Computed values

Crystal; Symmetry; Case; measured; Functional; Result
ordered Cs₀.₇₅Na₀.₂₅Te(010) surface; No. 71; 6.5 Å slab; -; r2SCAN; CBM depth below vacuum 1.66 eV
Ba₄Si₃GeN₈; No. 81; -; -; PBEsol; conduction-band effective mass 1.17 m_e
RbSrSb(100) surface; No. 129; 8.4 Å slab; -; TM; CBM depth below vacuum 2.58 eV
ordered SrGa₀.₅Al₃.₅; No. 115; neutral Al-on-Ga antisite defect (AlGa), periodic cell with 40 atoms; -; r2SCAN; density of states within about 0.4 eV of the Fermi energy 0.238 states/eV per atom
Ag₂GaAl₄(112̄0) surface; No. 166; 4.5 Å slab; -; HSE06; calculated bandgap 0.00 eV
SrGaSi; No. 187; substitutional Ge impurity at the Ga site (GeGa), site fraction 1/8; -; PBEsol; density of states within about 0.4 eV of the Fermi energy 0.387 states/eV per atom
Sr₅InAl₈; No. 166; substitutional Ba impurity at the Sr site (BaSr) (18-fold site), site fraction 1/20; -; mTASK; density of states within about 0.4 eV of the Fermi energy 0.342 states/eV per atom
4H-SnS₂; -; substitutional Pb impurity at the Sn site (PbSn), site fraction 1/8; undoped SnS2 (4-layer polytype, P63mc): band gap = 2.22 eV (optical absorption); DD-r2SCANH; "calculated widest DOS gap near the Fermi level EF 1.451 eV; calculated electronic gap between occupied and empty levels 1.451 eV"
Sr₃Al₂Ge₂; No. 71; -; -; r2SCAN; ΔEf -0.61 eV per atom
SrMgInAl₂; No. 44; substitutional Ba impurity at the Sr site (BaSr), site fraction 1/9; -; r2SCAN+SOC; substitutional energy -0.04 eV
Cd₅HgTe₆; No. 146; neutral Te monovacancy (VTe) (site 3 of 4), periodic cell with 24 atoms; -; PBEsol+D3(BJ); "calculated widest DOS gap near the Fermi level EF 0.559 eV; calculated electronic gap between occupied and empty levels 0.559 eV"
Sc₆RuGa₂(101̄0) surface; No. 189; 19.8 Å slab; -; r2SCAN; density of states within about 0.2 eV of the Fermi energy 1.101 states/eV per atom